monoclinic CdCu<sub>2</sub>GeSe<sub>3</sub>Te in Cm, +1% strain applied along the [010] axis; vdW-DF3-opt2; atomic volume 24.6 Å3/atom
orthorhombic PbSrSb<sub>2</sub>O<sub>4</sub>Cl<sub>2</sub> in Amm2; HISS+SOC; atomic volume 18.6 Å3/atom
CsHO in Cmc21, +3% biaxial strain in the (001) plane; GGA-PBEsol; atomic volume 18.0 Å3/atom
trigonal Ti<sub>5</sub>TaC<sub>4</sub>Si<sub>2</sub> in P3m1; SevenNet-l3i5 (machine-learned potential); atomic volume 12.2 Å3/atom
Mg4Au3Ga in P4/mmm; r²SCAN; atomic volume 17.8 Å3/atom
Al5N3P2 in R3m; r²SCAN; atomic volume 14.0 Å3/atom
tetragonal ZnHg<sub>2</sub>CdS<sub>4</sub> in I-42m; PBEsol0+SOC; atomic volume 23.2 Å3/atom
orthorhombic NiSc<sub>2</sub>As in Amm2; AM05; atomic volume 17.2 Å3/atom
monoclinic GaTe in Cm; DFT-LDA; atomic volume 29.2 Å3/atom; vs expt.: GaTe (C2/m): volume = 29.94 Å³/atom (diffraction)
trigonal Al<sub>2</sub>Ga<sub>4</sub>PSb<sub>5</sub> in P3m1; GGA-PBEsol; atomic volume 27.3 Å3/atom
Pt2SSe2Te in P3m1; rev-vdW-DF2; atomic volume 22.8 Å3/atom
AgCl in P42/mnm; GFN1-xTB (tight binding); atomic volume 28.4 Å3/atom; vs expt.: AgCl (Fm-3m): volume = 21.33 Å³/atom (diffraction)
rhombohedral ordered AlAs<sub>0.4</sub>Sb<sub>0.6</sub> in R-3m; r²SCAN; atomic volume 21.3 Å3/atom
HfPd in Cmcm; r2SCAN+rVV10; atomic volume 18.3 Å3/atom
monoclinic NiCuBa<sub>2</sub>O<sub>4</sub> in C2/m, -3% biaxial strain parallel to (001); r2SCAN+rVV10; atomic volume 15.0 Å3/atom
Sn2Ge7Si3 in P3m1; GGA-PBEsol; atomic volume 23.9 Å3/atom
orthorhombic Mg<sub>2</sub>Be<sub>2</sub>STe<sub>3</sub> in Pmm2; BLYP+D4; atomic volume 24.6 Å3/atom
Mo; MEAM (force field); atomic volume 15.6 Å3/atom; vs expt.: volume = 15.57 Å³/atom (diffraction)
Rb2TeBr6 in I4/m; GGA-PBEsol; atomic volume 34.3 Å3/atom
tetragonal NiLaSi in I4<sub>1</sub>md; WC; atomic volume 19.8 Å3/atom
tetragonal AlPt<sub>2</sub>MgCa in I-4m2; SevenNet-0 (machine-learned potential); atomic volume 20.1 Å3/atom
rhombohedral Ga<sub>2</sub>InBP<sub>4</sub> in R3m; HSE; atomic volume 19.4 Å3/atom
rhombohedral CuBa<sub>2</sub>O<sub>2</sub>Br in R-3m; vdW-DF2; atomic volume 27.9 Å3/atom; vs expt.: volume = 25.94 Å³/atom (diffraction)
CaY2Cu in P4/mmm; vdW-DF2; atomic volume 29.4 Å3/atom